Zn$_{2}$Ca$_{3}$As$_{4}$ (C2/m), substitutional Mg on the Zn site, site fraction 1/8
functional: GGA-PBEsol
density of states within about 0.4 eV of the Fermi energy: 0.161 states/eV per atom

ZnPt$_{3}$Ba$_{2}$Si$_{4}$ (C222), substitutional Sr on the Ba site, site fraction 1/6
functional: BEEF-vdW
density of states within about 0.4 eV of the Fermi energy: 0.456 states/eV per atom

ikunolite (Bi$_{4}$S$_{3}$)
functional: rVV10
density of states within about 0.4 eV of the Fermi energy: 0.217 states/eV per atom

In$_{2}$AuLa$_{3}$Mg$_{3}$ (P31m)
functional: HISS
density of states within about 0.4 eV of the Fermi energy: 0.660 states/eV per atom

fct PtCo
functional: OFR2
density of states within about 0.4 eV of the Fermi energy: 1.022 states/eV per atom
spin polarization near the Fermi level: -58.92 %
highest spin moment of any atom: 1.970 Bohr magnetons
observed: ordered moment = 1.7 μB (for Co, on a powder)

GaZn$_{2}$Rh$_{4}$Ti (P4/mmm), neutral vacant Zn site (site 2 of 2), 32 atoms per supercell
functional: r²SCAN
density of states within about 0.4 eV of the Fermi energy: 0.302 states/eV per atom

NiPt (Pmc21), Pd substituting for Ni (next to 6 Ni and 6 Pt), 1 in 12
functional: r²SCAN
density of states within about 0.4 eV of the Fermi energy: 0.987 states/eV per atom
spin polarization near the Fermi level: -49.02 %
total magnetic moment per cell: 14.62 Bohr magnetons
highest spin moment of any atom: 1.059 Bohr magnetons

InPt$_{2}$S$_{3}$ (P$\bar{3}$m1), substitutional Cd on the In site, x_Cd = 16.7%
functional: HSE
density of states within about 0.4 eV of the Fermi energy: 0.177 states/eV per atom

SnSc$_{4}$C$_{2}$Se (P$\bar{6}$m2), neutral Se-on-Sn antisite defect, 32 atoms per supercell
functional: AM05
density of states within about 0.4 eV of the Fermi energy: 0.240 states/eV per atom

PdF$_{5}$ (C2/c), neutral vacant F site (site 3 of 3), 36 atoms per supercell
functional: HSE06+D3(BJ)
density of states within about 0.4 eV of the Fermi energy: 0.395 states/eV per atom

Mo$_{3}$Ta$_{3}$S$_{5}$NSe$_{6}$, atomically thin sheet, small pair separation
functional: r2SCAN+SOC
remark: doubtful: the cells may differ in a second way, such as a distortion that only some of them made, so their differences needn't come from the stated change
density of states within about 0.4 eV of the Fermi energy: 0.369 states/eV per atom

AgSb$_{3}$ (R$\bar{3}$m), neutral vacant Ag site, 52 atoms per supercell
functional: MGGAC
density of states within about 0.4 eV of the Fermi energy: 0.488 states/eV per atom